Computed values

We ran HSE06 on bromine on the selenium site in BeAg2GeSe4 (#82) (1 in 16) and found that its theoretical largest gap near E_F is 0.780 eV, its theoretical highest occupied to lowest unoccupied eigenvalue gap is 0.780 eV, its total magnetization of the cell is 1 μB and its maximum spin magnetic moment on a single atom is 0.230 μB.
We ran rev-vdW-DF2 on Ga2SiTe (#122) and found that its theoretical largest gap near E_F is 0.766 eV and its theoretical highest occupied to lowest unoccupied eigenvalue gap is 0.766 eV.
When bismuth on the zinc site in ZnAl2GeN4 (#121) (1 in 5) is calculated with r2SCAN0 (remark: doubtful: the cell isn't fully relaxed), the theoretical largest gap near E_F is 2.479 eV, the theoretical highest occupied to lowest unoccupied eigenvalue gap is 0.000 eV, the total magnetization of the cell is 0.250 μB and the maximum spin magnetic moment on a single atom is 0.025 μB.
We ran HSE03 on hydrogen on the oxygen site (next to 2 Mo and 2 Ni) in Ni2Mo3O8 (#186) (1 in 16) (remark: doubtful: the cells may differ in a second way, such as a distortion that only some of them made, so their differences needn't come from the stated change) and found that its theoretical largest gap near E_F is 0.450 eV, its theoretical highest occupied to lowest unoccupied eigenvalue gap is 0.450 eV and its maximum spin magnetic moment on a single atom is 1.718 μB. In the lab, undoped Ni2Mo3O8 (polar hexagonal A2Mo3O8 (kamiokite type), P63mc) shows a band gap of 1.7 eV (single crystal, optical transmittance).
We ran HSE06 on a neutral missing selenium atom (site 1 of 2) in Cd4S3Se (#160) (48-atom cell) and found that its theoretical largest gap near E_F is 1.732 eV and its theoretical highest occupied to lowest unoccupied eigenvalue gap is 1.732 eV.
When selenium on the carbon site (site 1 of 7) in 21R-silicon carbide (#160) (3.57% Se) is calculated with GW (G₀W₀@r2SCAN), the theoretical largest gap near E_F is 0.791 eV and the theoretical highest occupied to lowest unoccupied eigenvalue gap is 0.791 eV. As measured, undoped SiC (21R, R3m) has a band gap of 2.86 eV (4.2 K, indirect, exciton gap (exciton binding energy not added)).
When Zn substituting for Hg (site 2 of 4) in Hg4BiS2Cl5 (P21) (1 in 8) is calculated with HSE06, the theoretical largest gap near E_F is 3.276 eV and the theoretical highest occupied to lowest unoccupied eigenvalue gap is 3.276 eV. Measurements on undoped Hg4BiS2Cl5 (P21) find a band gap of 2.52 eV (powder, diffuse reflectance).
When Ca substituting for Ga in wurtzite GaP (P63mc) (1 in 18) is calculated with HSE06 (remark: doubtful: the k-mesh, or the interpolation on it, may be too coarse), the theoretical largest gap near E_F is 1.728 eV. Experimentally, GaP (wurtzite, P63mc) has a band gap of 2.13 eV (nanostructure, 4 K).